Calculated properties

Ag₂BeSiSe₄ [I4̄] by DFT-r2SCAN => volume 22 Å3/atom
tetragonal intermetallic CrNi$_{2}$ [No. 139] by MACE-MPA-0 (machine-learned potential) => volume 11 Å3/atom
cubic potassium trifluoroargentate(II) [No. 221] by SevenNet-l3i5 (machine-learned potential) => volume 17 Å3/atom; vs observed: KAgF3 (Cmmm): volume 16.10 Å³/atom (diffraction)
tetragonal intermetallic LaCu$_{2}$GaSn [No. 129] by SevenNet-0 (machine-learned potential) => volume 20 Å3/atom
rhombohedral magnesium lanthanum antimonide (Mg$_{8}$LaSb$_{6}$) [No. 148] by DFT-PBEsol => volume 27 Å3/atom
monoclinic intermetallic Li$_{5}$CaZn$_{5}$Sn [No. 8] by AM05 => volume 17 Å3/atom
orthorhombic lithium antimonide [No. 71] by TM => volume 17 Å3/atom; vs observed: Li3Sb (Fm-3m): volume 17.64 Å³/atom (diffraction)
monoclinic Mg$_{6}$Pd$_{8}$SbAs [No. 10] by DFT-r2SCAN => volume 16 Å3/atom
trigonal intermetallic Ti$_{5}$V$_{7}$ [No. 164] by DFT-PBEsol => volume 15 Å3/atom
monoclinic titanium phosphide (TiP$_{4}$) [No. 15] by DFT-r2SCAN => volume 17 Å3/atom
monoclinic CuHg$_{2}$BS$_{4}$ [No. 5] by DFT-r2SCAN => volume 19 Å3/atom
In4Sn4BiSb3 [P-43m] by rMS-RPBEl => volume 32 Å3/atom
tetragonal thorium ruthenium silicide (ThRuSi$_{3}$) [No. 107] by DFT-PBEsol => volume 17 Å3/atom
monoclinic intermetallic TiNb$_{2}$Mo$_{4}$Al [No. 12] by DFT-r2SCAN => volume 16 Å3/atom
orthorhombic intermetallic Au$_{3}$Ga$_{2}$Al [No. 59] by DFT-r2SCAN => volume 17 Å3/atom
monoclinic Ge$_{3}$Si$_{2}$C [No. 8] by DFT-r2SCAN => volume 18 Å3/atom
monoclinic ZnGePAs [No. 9] by MACE-MPA-0 (machine-learned potential) => volume 22 Å3/atom
cubic manganese diantimonide [No. 205] by DFT-PBEsol => volume 23 Å3/atom
Ti3C [Immm] by DFT-PBEsol => volume 14 Å3/atom
rhombohedral platinum iron oxide (PtFeO$_{2}$) [No. 166] by MACE-MPA-0 (machine-learned potential) => volume 12 Å3/atom
tetragonal In$_{2}$GaP$_{2}$As [No. 119] by DFT-PBEsol => volume 24 Å3/atom
monoclinic barium metatantalate [No. 12] by MACE-MPA-0 (machine-learned potential) => volume 16 Å3/atom
Y2ScAlN4 [C2/m] by DFT-PBEsol => volume 12 Å3/atom
monoclinic intermetallic La$_{3}$Ag$_{2}$Ga$_{4}$ [No. 12] by PET-OMat-S (machine-learned potential) => volume 24 Å3/atom
K₂RbP [Fm3̄m] by DFT-PBEsol => volume 31 Å3/atom
rhombohedral intermetallic BaNi$_{3}$ [No. 166] by DFT-PBEsol => volume 19 Å3/atom
tetragonal cobalt palladium antimonide (CoPd$_{6}$Sb) [No. 123] by DFT-r2SCAN => volume 15 Å3/atom
beta-molybdenum digermanide by DFT-PBEsol => volume 15 Å3/atom; vs observed: MoGe2 (Pnma): volume 15.65 Å³/atom (diffraction)
ZrW2Te6 [P-31m] by r2SCAN+rVV10 => volume 27 Å3/atom
rhombohedral gallium aluminum sulfide (GaAlS$_{3}$) [No. 161] by DFT-PBEsol => volume 18 Å3/atom
orthorhombic intermetallic MgIn$_{2}$Y$_{3}$Zn$_{3}$ [No. 38] by DFT-PBEsol => volume 22 Å3/atom
triclinic calcium niobium oxide (CaNbO$_{4}$) [No. 2] by MACE-MPA-0 (machine-learned potential) => volume 15 Å3/atom